Simulation summary

Compound & Space group & Method & Result & experiment \\
\hline
KNbO3 & Pm-3m & vdW-DF3-opt2 & enthalpy of formation -2.7 eV per atom & KNbO3 (orthorhombic perovskite, Amm2): formation enthalpy = -1336 kJ/mol (powder, 298 K, oxide melt solution calorimetry with thermochemical cycle) \\
trigonal Bi2CaMg2 & P-3m1 & vdW-DF-cx & calculated bandgap energy 0.6 eV & - \\
α-CsCl & Pm-3m & rev-vdW-DF2 & longitudinal sound speed c_l 2.92 km s⁻¹; transverse sound speed c_T 1.70 km s⁻¹; θ_Debye 172 K & longitudinal speed of sound = 2.839 km/s (CsCl structure, polycrystal, derived from elastic constants and density, VRH average), transverse speed of sound = 1.594 km/s (CsCl type, 286 K, Hill average from single-crystal constants, ultrasonic pulse), Debye temperature = 175 K \\
MnGeO3 & Pbca & MS2 & V/N 12 Å^3/atom & volume = 12.07 Å³/atom (diffraction) \\
hexagonal Ge3Zr5 & P63/mcm & r2SCAN & V/N 20 Å^3/atom & - \\
tetragonal vanadyl molybdate & P4/n & revTPSS & a-axis lattice constant 6.630 Å; lattice constant c 4.450 Å & a = 6.608 Å \\
orthorhombic Ag2GeS3 & Cmc21 & AM05 & a-axis lattice constant 11.742 Å; b 6.915 Å; lattice constant c 6.449 Å & a = 11.79, b = 7.075, c = 6.342 Å (powder XRD refinement, on the paper's own axes) \\
cubic FeO4V2 & Fd-3m & r2SCANh & rigidity modulus μ of the isotropic aggregate 73.5 GPa; isotropic modulus of elasticity E 197 GPa; isotropic Poisson ratio ν 0.342; elastic stiffness coefficient c11 299 GPa; elastic stiffness coefficient c12 163 GPa; elastic stiffness coefficient c13 163 GPa & - \\
SrFe2As2 & I4/mmm & rVV10 & enthalpy of formation -0.5 eV per atom & - \\
cubic AuGa2 & Fm-3m & HSE06 & a-axis lattice constant 6.134 Å & a = 6.063 Å (fluorite) \\
tetragonal Ga3Rh & P42/mnm & PBE & V/N 18 Å^3/atom & Ga3Rh (Cmc21): volume = 15.56 Å³/atom (diffraction) \\
rock-salt strontium selenide & Fm-3m & PBEsol & static dielectric constant 12 & static permittivity = 8.5 \\